Computed values

Formula  Space group  Case  Method  Remark  Result  experiment
HfNb₃Si₃Ge  Pm  -0.5% [010] uniaxial strain  PBE  -  volume 16.2 Å³ per atom  -
Ga₅As₃Sb₂  Cm  -3.6% isotropic strain within the (001) plane  MACE-MPA-0 (machine-learned potential)  -  volume 25.0 Å³ per atom  -
W₂CoB₂  Immm  +0.5% [100] uniaxial strain  PBEsol  -  volume 10.1 Å³ per atom  unstrained W2CoB2 (Immm): volume = 10.26 Å³/atom (diffraction)
InGaN₂  P3m1  -  PBEsol  without LO-TO splitting  top optical phonon 646 cm⁻¹  -
Sc3GaAl2N6  Cm  -  MACE-MPA-0 (machine-learned potential)  -  lowest optical phonon at the zone centre (negative if imaginary) 88.19 cm⁻¹  -
Rb2SnI6  Fm-3m  +1.2% biaxial strain in the (001) plane  HSE06  -  calculated band gap 0.91 eV  -
In2GaAl2N5  R3m  -1.2% biaxial strain in the (0001) plane  PET-OMAD-S+D3(BJ) (machine-learned potential)  -  energy relative to the unstrained cell 3.939 meV/atom; mean in-plane stress, positive in tension -4.327 GPa  -
MnNiInSn  F-43m  -  AM05  -  net moment 0.96 μB per atom  -
MgHfAgTl  F4̄3m  -  r2SCAN  -  energy of formation 0.04 eV per atom  -
BaTiAg₂Sb₄  P4mm  -  LDA  -  energy of formation -0.34 eV per atom  -
PdNiSi2  P4mm  -  r2SCAN  -  volume 12.8 Å³ per atom  -
Mg2CdZnO4  P4/mmm  at 3 GPa  r2SCAN  -  calculated band gap 0.87 eV  -
NbPtS₂Se₂  C2/m  -  MACE-MPA-0 (machine-learned potential)  doubtful: it includes the strain energy of another functional's geometry  energy of formation -0.49 eV per atom  -
Ag5Pd3  I4/mmm  -  PET-OMat-S (machine-learned potential)  -  shear modulus (Hill average) 35.32 GPa; Young's modulus (Hill average) 95.99 GPa; elastic constant C11 164.6 GPa; elastic constant C12 69.94 GPa; elastic constant C13 104.0 GPa; elastic constant C33 136.4 GPa  -
InBPAs  R3m  -  PBEsol  -  energy of formation 0.01 eV per atom  -
Mg₃P₂ (magnesium phosphide)  P3̄m1  -  PBEsol  without LO-TO splitting  top optical phonon 339 cm⁻¹  -
TaNbP₂  Pmm2  -  r2SCAN  -  volume 15.9 Å³ per atom  -
Ca2ZrTaO6  P4/mmm  -  SevenNet-0 (machine-learned potential)  -  volume 13.8 Å³ per atom  -
Ca₂Cd₂AlAs  P6̄  -  PET-OMat-S (machine-learned potential)  -  lowest optical phonon at the zone centre (negative if imaginary) 63.68 cm⁻¹  -
TiWVN₃  Imm2  -  AM05  -  energy of formation -1.17 eV per atom  -
TaNbCN  R3m  -  revTPSS  doubtful: it includes the strain energy of another functional's geometry  energy of formation -0.91 eV per atom  -
Nb₂O₅ (niobium pentoxide)  Pmmn  -  PBEsol  -  calculated band gap 2.13 eV  Nb2O5 (phase not stated): band gap = 3.4 eV (n-type)
InGa2SbAs2  P3m1  -  LDA  doubtful  density of states within about 0.2 eV of the Fermi level 0.030 states/eV per atom  -
CaAl₂HfO₆  Imm2  -  PBEsol  -  calculated band gap 4.08 eV  -